DFT results

At the PBEsol level, InPt4Ce in F-43m ((001) plane strained biaxially by -1%) shows a cell volume per atom of 17.9 A^3/atom.

According to SevenNet-0 (machine-learned potential), RuCo2Pt5Ni2 in P2/m has a cell volume per atom of 13.7 A^3/atom.

At the rev-vdW-DF2 level, Sn3Se2Te in P-3m1 (P-3m1 symmetry prior to optimization) shows a cell volume per atom of 28.9 A^3/atom.

According to LDA, C2Br3N in P21/c (at 1.5 GPa) has a cell volume per atom of 20.6 A^3/atom.

At the PET-MAD-S 1.6 (machine-learned potential) level, CdZnSe2 in Pna21 shows a cell volume per atom of 25.6 A^3/atom.

At the r2SCAN+D3(BJ) level, C28H20N2O4 in C2/c (at a pressure of 3 GPa) shows a cell volume per atom of 8.2 A^3/atom. Measurements on C28H20N2O4 (C2/c) at ambient pressure find a volume of 9.51 Å³/atom (123 K, diffraction).

According to r2SCAN, ordered Mg0.5Zn0.5Sc2Se4 in F-43m ((001) plane strained biaxially by -0.5%) has a cell volume per atom of 24.3 A^3/atom.

According to HSE06, Ag6CaSi2 in P4/mmm has a cell volume per atom of 18.7 A^3/atom.

According to PBEsol, NiMn5 in P63/mmc has a cell volume per atom of 11.1 A^3/atom.

According to r2SCAN, Ta2C3 in Cmcm has a cell volume per atom of 10.2 A^3/atom.

According to rev-vdW-DF2, Au6BBi2 in Fm-3m has a cell volume per atom of 19.0 A^3/atom.

According to PBEsol, Sc2Ga4AlInO12 in C2 (-1% uniaxial strain along [100]) has a cell volume per atom of 11.3 A^3/atom.